Within PBE, Cu2S (space group Fm-3m) is found to have an a-axis lattice constant of 5.597 angstrom, a volumetric mass density of 6.028 g/cm^3 and a mean NN distance of 2.424 angstrom. As measured, it has a = 5.725 Å (high digenite, cubic) and a density of 5.6 g/cm³ (β, cubic CaF2 type). Within PBEsol, Pt3PdSi4 (space group Pm) is found to have an a-axis lattice constant of 5.558 angstrom, a cell length b of 3.578 angstrom, a unit-cell parameter c of 5.955 angstrom, a volumetric mass density of 11.27 g/cm^3, a mean NN distance of 2.422 angstrom and a lattice parameter β (conventional cell) of 90.11 degrees. V2MoRu (space group Fm-3m) (under an applied pressure of 1.5 GPa) was studied in r2SCAN, where its a-axis lattice constant equals 6.034 angstrom, its volumetric mass density equals 9.037 g/cm^3, its mean NN distance equals 2.613 angstrom, its shortest Ru–X distance (X in the first shell) equals 2.613 angstrom, its distance from Ru to its farthest first-shell neighbor equals 2.613 angstrom and its volume change equals -0.576 %. KLiTa2O6 (space group R32) (under an applied pressure of 2 GPa) was studied in PBEsol, where its a-axis lattice constant equals 5.458 angstrom, its unit-cell parameter c equals 13.70 angstrom, its volumetric mass density equals 7.104 g/cm^3, its mean NN distance equals 2.059 angstrom, its shortest Ta–X distance (X in the first shell) equals 1.965 angstrom and its distance from Ta to its farthest first-shell neighbor equals 1.995 angstrom. Within PBE+D3(BJ), matlockite-type BiOI (biaxial ε∥ = -0.8%, (001) plane) is found to have an a-axis lattice constant of 3.969 angstrom, a unit-cell parameter c of 9.192 angstrom, a volumetric mass density of 8.070 g/cm^3, a mean NN distance of 2.684 angstrom, a shortest I–X distance (X in the first shell) of 3.359 angstrom and a distance from I to its farthest first-shell neighbor of 4.347 angstrom. As measured, unstrained BiOI (P4/nmm) has a = 3.99, c = 9.21 Å (powder, 295 K, X-ray diffraction). As measured, unstrained BiOI (tetragonal, P4/nmm) has a density of 7.922 g/cm³ (298 K). SnGe (space group Imm2) was studied in PBE, where its a-axis lattice constant equals 4.387 angstrom, its cell length b equals 13.11 angstrom, its unit-cell parameter c equals 6.221 angstrom, its volumetric mass density equals 5.327 g/cm^3, its mean NN distance equals 2.597 angstrom and its shortest Sn–X distance (X in the first shell) equals 2.687 angstrom. SnZnO2 (space group Pm) (under an applied pressure of 0.5 GPa) was studied in rev-vdW-DF2, where its a-axis lattice constant equals 4.555 angstrom, its cell length b equals 3.309 angstrom, its unit-cell parameter c equals 5.312 angstrom, its volumetric mass density equals 4.927 g/cm^3, its mean NN distance equals 1.958 angstrom and its shortest O–X distance (X in the first shell) equals 1.911 angstrom. Li6NBr3 (space group Fm-3m) was studied in PBEsol, where its a-axis lattice constant equals 8.879 angstrom, its volumetric mass density equals 2.802 g/cm^3 and its mean NN distance equals 2.207 angstrom. As measured, it has a = 8.928 Å (powder X-ray diffraction). Within PBEsol, a two-dimensional crystal of Sb2SeTe2 is found to have an a-axis lattice constant of 4.155 angstrom, a mean NN distance of 2.936 angstrom, a vertical distance between the top and bottom atoms of 7.226 angstrom, a shortest Se–X distance (X in the first shell) of 2.804 angstrom and a distance from Se to its farthest first-shell neighbor of 2.804 angstrom. A two-dimensional crystal of HfVS4 was studied in PBEsol, where its a-axis lattice constant equals 3.395 angstrom, its cell length b equals 5.894 angstrom, its mean NN distance equals 2.401 angstrom and its vertical distance between the top and bottom atoms equals 2.962 angstrom. Within r2SCAN, B2 NiTi is found to have an a-axis lattice constant of 2.991 angstrom, a volumetric mass density of 6.613 g/cm^3 and a mean NN distance of 2.590 angstrom. Experiment gives NiTi (Pm-3m) a = 3.01 Å (A2, probably ordered as B2 type) and a density of 6.45 g/cm³ (austenite, typical value for wire). Within PBEsol, Ba3IrMn2O9 (space group R3m) is found to have an a-axis lattice constant of 5.623 angstrom, a unit-cell parameter c of 21.38 angstrom, a volumetric mass density of 7.302 g/cm^3 and a mean NN distance of 2.101 angstrom. Within PBE, Y6CoNi (space group Pmc21) is found to have an a-axis lattice constant of 9.541 angstrom, a cell length b of 6.318 angstrom and a unit-cell parameter c of 6.919 angstrom. Within PBE, Ga2S2Se (space group Imm2) is found to have an a-axis lattice constant of 3.751 angstrom, a cell length b of 11.63 angstrom, a unit-cell parameter c of 5.497 angstrom, a volumetric mass density of 3.912 g/cm^3, a mean NN distance of 2.365 angstrom and a shortest Ga–X distance (X in the first shell) of 2.363 angstrom. eta-AuSn4 (space group Ccce) was studied in PBEsol, where its a-axis lattice constant equals 6.490 angstrom, its cell length b equals 11.77 angstrom, its unit-cell parameter c equals 6.523 angstrom, its volumetric mass density equals 8.959 g/cm^3 and its mean NN distance equals 2.861 angstrom. In the lab, it shows a = 6.547, b = 11.757, c = 6.496 Å (X-ray diffraction, on the paper's own axes). In the lab, AuSn4 (η, PtSn4 type, Aea2) shows a density of 9.2 g/cm³. Within PBE, C14 W2Co3Si is found to have an a-axis lattice constant of 4.762 angstrom and a unit-cell parameter c of 7.396 angstrom. K2MgH4 (space group I4/mmm) (biaxial ε∥ = +3.6%, (001) plane) was studied in PBEsol, where its a-axis lattice constant equals 4.135 angstrom, its unit-cell parameter c equals 13.18 angstrom, its volumetric mass density equals 1.570 g/cm^3, its mean NN distance equals 2.218 angstrom, its shortest H–X distance (X in the first shell) equals 1.972 angstrom and its distance from H to its farthest first-shell neighbor equals 2.068 angstrom. In the lab, unstrained K2MgH4 (I4/mmm) shows a = 4.036, c = 13.592 Å (diffraction). Within PBEsol, Ni (space group Fm-3m) (FM) is found to have an a-axis lattice constant of 3.466 angstrom, a volumetric mass density of 9.361 g/cm^3 and a mean NN distance of 2.451 angstrom. Experiment gives Ni (cubic, Fm-3m) a = 3.52 Å (300 K). Experiment gives Ni (fcc, Fm-3m) a density of 8.89 g/cm³. In2Ga3Al3N8 (space group Pm) (biaxial ε∥ = +0.5%, (100) plane) was studied in PBEsol, where its a-axis lattice constant equals 7.665 angstrom, its cell length b equals 3.246 angstrom, its unit-cell parameter c equals 7.762 angstrom, its volumetric mass density equals 5.443 g/cm^3, its mean NN distance equals 1.939 angstrom and its shortest In–X distance (X in the first shell) equals 2.090 angstrom. Within PBE, WTa3O8 (space group Cmmm) (biaxial ε∥ = +3%, (001) plane) is found to have an a-axis lattice constant of 7.261 angstrom, a cell length b of 7.297 angstrom, a unit-cell parameter c of 5.576 angstrom, a volumetric mass density of 9.609 g/cm^3, a mean NN distance of 2.066 angstrom and a shortest Ta–X distance (X in the first shell) of 2.075 angstrom. Within PBEsol, ZrTiN2 (space group P4/mmm) (biaxial ε∥ = -0.5%, (110) plane) is found to have an a-axis lattice constant of 3.115 angstrom, a unit-cell parameter c of 4.378 angstrom, a volumetric mass density of 6.532 g/cm^3, a mean NN distance of 2.189 angstrom, a shortest Zr–X distance (X in the first shell) of 2.189 angstrom and a distance from Zr to its farthest first-shell neighbor of 2.210 angstrom. Sc3Ru2CoGe3 (space group Amm2) was studied in PBE, where its a-axis lattice constant equals 3.605 angstrom, its cell length b equals 11.92 angstrom and its unit-cell parameter c equals 6.739 angstrom. Within PBEsol, NbO2 (space group C2/m) is found to have an a-axis lattice constant of 13.13 angstrom, a cell length b of 3.866 angstrom, a unit-cell parameter c of 6.748 angstrom, a volumetric mass density of 5.199 g/cm^3, a mean NN distance of 1.926 angstrom and a lattice parameter β (conventional cell) of 111.2 degrees. In experiments on NbO2 (I41/a), the density is 5.9 g/cm³ (X-ray). LiGe3O4 (space group Cmmm) (under an applied pressure of 20 GPa) was studied in PBE, where its a-axis lattice constant equals 6.258 angstrom, its cell length b equals 8.516 angstrom, its unit-cell parameter c equals 3.112 angstrom, its volumetric mass density equals 5.784 g/cm^3, its mean NN distance equals 2.096 angstrom and its mean radius of the first coordination shell around the germanium site equals 2.207 angstrom.